DFT results

At the PBE level, Ga5PAs4 (R3m) (biaxially strained by -1% in the (0001) plane) shows a unit cell dimension a of 3.989 Å, a c of 49.56 Å, a ρ_calc of 4.954 g/cc, an avg. NN distance r_NN of 2.441 Å, a shortest center-to-vertex distance in the P coordination polyhedron of 2.388 Å and a maximum distance from P to its first-shell neighbors of 2.424 Å.
At the BLYP level, a sheet of MoReTe4 (+2.4% uniaxial strain along a shortest lattice vector) shows a vacuum work function of 4.08 eV.
According to PBEsol, SnSi4C5 (P3m1) (+1% strain applied along the [0001] axis) has a strain energy per atom of 1.629 meV atom⁻¹ and an applied uniaxial stress (σ > 0 for tension) of 4.650 GPa.
At the revPBE level, TiSiO4 (C2) shows a V/N of 18.0 Å³ per atom.
At the PBEsol level, CuAu2AgSn4 (P2/m) shows a V/N of 21.4 Å³ per atom.
According to LDA, tetragonal CuI (-2% strain applied along the [110] axis) has a calculated lowest direct bandgap of 1.723 eV. Measurements on unstrained CuI (F-43m) find a band gap of 2.95 eV.
According to WC, Li16Ta2P8O (R-3) has a conduction-band effective mass of 0.51 m_e.
According to PBE, FeS (P6_3/mmc) has a density of states within about 0.2 eV of the Fermi energy of 1.037 states/eV per atom, an average Fermi velocity of 2.531 10⁵ m/s and a spin polarization near the Fermi level of -15.07 %.
At the RPBE level, Cd4Mn2Se3Te3 (Pm) (biaxially strained by -2.4% in the (001) plane) shows a net spin moment of 0.83 μ_B/atom.
According to rSCAN, Sn2ZrTiO6 (P4mm) has a directionally averaged hole effective mass (harmonic mean) of 0.502 m_e.
At the PBEsol level, PbSi5 (C2/m) (+3% biaxial strain in the (010) plane) shows a V/N of 23.6 Å³ per atom.
At the LDA level, YGe2SbTe5 (P3m1) shows an enthalpy of formation of -0.46 eV/atom.